Ge1 Si3 V3 W1 (space group Pm, No. 6); DFT (r2SCAN); electron-phonon coupling parameter 0.489; electron mean free path λ (300 K) 4.173 nm
PtNi2Al3 (space group P4/mmm); PBEsol+DMFT; calculated energy gap 0.00 eV
chalcopyrite silver aluminium sulfide; DD-PBE0; calculated energy gap 3.24 eV; vs experimental value: band gap = 3.13 eV (single crystal, room-temperature gap)
Al1 K1 Se2 (space group I4/mcm, No. 140); GW (G0W0@HSE06); calculated energy gap 4.72 eV
As2 Ga4 Ge1 Se1 (space group I-42m, No. 121); DFT (r2SCAN); ΔHf -0.41 eV atom⁻¹
Mo1 Nb6 Rh1 (space group Cmmm, No. 65); hybrid DFT (HSE06); electronic DOS in a window of about ±0.2 eV centered on the Fermi energy 0.536 states/eV per atom; Hill-averaged shear modulus GH 72.68 GPa; isotropic Young's modulus in the Voigt–Reuss–Hill (VRH) scheme 195.6 GPa; Poisson's ratio νH in the Hill approximation 0.346; polycrystalline P-wave velocity 5.741 km/s; polycrystalline shear wave velocity 2.789 km/s
C3 Nb3 Zr1 (space group R3m, No. 160); HSE03; V/N 12.8 A^3/atom
Ag2 Hg1 S2 Se2 Sn1 (space group Fmm2, No. 42), +1.2% (001) biaxial strain; DFT (r2SCAN); distance from mercury to the furthest atom in its first coordination sphere 2.683 angstrom; (001) out-of-plane strain -1.781 %
trigonal selenium (space group P3121, No. 152), uniaxially strained by +1.5% along [1-100]; r2SCAN+D3(BJ) (remark: doubtful: it relaxed to a cell whose proportions differ from the given one's by over 8%; without LO-TO splitting); highest-frequency Γ mode without LO–TO splitting 236 cm^-1; vs experimental value: unstrained Se (trigonal, P3121): highest zone-centre phonon = 233 cm⁻¹ (vibrational spectroscopy)
zinc-blende CdS (space group F-43m); DFT-LDA; calculated energy gap 0.83 eV; vs experimental value: band gap = 2.4 eV (sphalerite)
Na1 Nb1 Rb2 Se4 (space group I-42m, No. 121); DFT (PBEsol); conduction-band effective mass 0.78 m₀
ordered SnSe0.5Te0.5 (space group Pmmn, No. 59); DFT (r2SCAN); V/N 29.7 A^3/atom
ordered Cs0.75Rb0.25Br (space group Cmmm, No. 65), uniaxially strained by +1% along [001]; DFT (PBEsol); elastic strain energy 0.150 meV atom⁻¹; stress along the uniaxial loading direction (positive for tension) 0.107 GPa
Cu1 Mg1 Ni1 Ti1 (space group F-43m, No. 216); DFT (r2SCAN); room-temperature resistivity 26.8 μΩ cm
Mn1 Pt5 (space group Cmmm, No. 65), -1% (010) biaxial strain; PET-OMat-S (machine-learned potential) (remark: without LO-TO splitting); highest-frequency Γ mode without LO–TO splitting 201 cm^-1
Pt3 Sc2 Ta1 (space group Immm, No. 71); DFT (r2SCAN); V/N 18.2 A^3/atom
Cu4 Nb1 Rh1 (space group F-43m, No. 216), at 6 gigapascals; PET-MAD-S 1.6 (machine-learned potential) (remark: without LO-TO splitting); highest-frequency Γ mode without LO–TO splitting 414 cm^-1
MoIr3 (space group P63/mmc), +2.4% biaxial strain in the (11-20) plane; DFT (PBEsol) (remark: without LO-TO splitting); highest-frequency Γ mode without LO–TO splitting 211 cm^-1
Fe1 Mo1 V2 (space group Fm-3m, No. 225); HISS; Poisson's ratio νH in the Hill approximation 0.265; polycrystalline P-wave velocity 7.250 km/s; polycrystalline shear wave velocity 4.098 km/s; elastic Debye temperature θD 582.2 K
ordered MgMnSi0.75Ge0.25 (space group I4mm, No. 107), uniaxially strained by +0.5% along [110]; PET-OMat-S (machine-learned potential) (remark: not the ground state); frequency of the lowest Γ-point optical mode (negative values denote imaginary frequencies) 114.1 cm^-1
Rh (rhodium metal) (space group R-3m, No. 166); r2SCAN+D3(BJ); calculated energy gap 0.00 eV; vs experimental value: Rh (Fm-3m): band gap = 0 eV (a metal, no gap)
Bi2 Ge1 S4 (space group R-3m, No. 166), at 1.5 gigapascals; r2SCAN+rVV10; V/N 23.5 A^3/atom
ordered Sr0.5Ca0.5Mn2Ge2 (space group Cmmm, No. 65); hybrid DFT (HSE06); net magnetic moment μ 1.68 μ_B/atom
CrMo3Ru2 (space group R-3m); revTPSS; electronic DOS in a window of about ±0.4 eV centered on the Fermi energy 0.767 states/eV per atom
B6 Ge1 (space group R-3m, No. 166); DFT (PBEsol) (remark: without LO-TO splitting); highest-frequency Γ mode without LO–TO splitting 976 cm^-1
O4 Rh1 Sc1 Zn1 (space group Imma, No. 74), +1.5% biaxial strain parallel to (100), zero out-of-plane strain; DFT (PBEsol) (remark: doubtful); static εr 16.2
Pd1 Rh2 (space group Immm, No. 71); DFT (PBEsol); electronic DOS in a window of about ±0.2 eV centered on the Fermi energy 1.733 states/eV per atom; Fermi velocity averaged over the Fermi surface 3.238 10⁵ m/s; Hill-averaged shear modulus GH 123.7 GPa; isotropic Young's modulus in the Voigt–Reuss–Hill (VRH) scheme 320.8 GPa; direction-averaged Drude plasma frequency 6.880 eV; direction-averaged ρλ 4.362 10⁻¹⁶ Ω m²
VP (vanadium phosphide) (space group P63/mmc, No. 194), wurtzite input cell; DFT (r2SCAN); density 4.162 g cm⁻³; average nearest-neighbour interatomic distance 2.319 angstrom; lattice constant a 4.016 angstrom; c-axis length 4.680 angstrom; closest interatomic contact involving vanadium 2.319 angstrom; vs experimental value: density = 5 g/cm³ (hexagonal, theoretical density), a = 3.18 Å (NiAs type)
Al1 Cl6 Ru1 (space group R-3m, No. 166); rVV10 (remark: not the ground state); V/N 30.1 A^3/atom
C2 N2 S2 Sn1 (space group P-1, No. 2); r2SCAN+rVV10; lattice parameter b 5.678 angstrom; c-axis length 10.23 angstrom; density 2.860 g cm⁻³; average nearest-neighbour interatomic distance 1.445 angstrom; vs experimental value: b = 5.665 Å (single crystal, single-crystal X-ray diffraction, on the paper's own axes)
Be2 Hg1 Pb1 Te4 (space group P3m1, No. 156); PET-MAD-S 1.6 (machine-learned potential); C11 56.66 GPa; C12 21.26 GPa; C13 27.53 GPa; C33 81.32 GPa; C44 -11.30 GPa
Pd1 S3 Si1 (space group C2/m, No. 12), uniaxially strained by -2.25% along [010]; DFT-LDA; calculated minimum direct energy gap 1.288 eV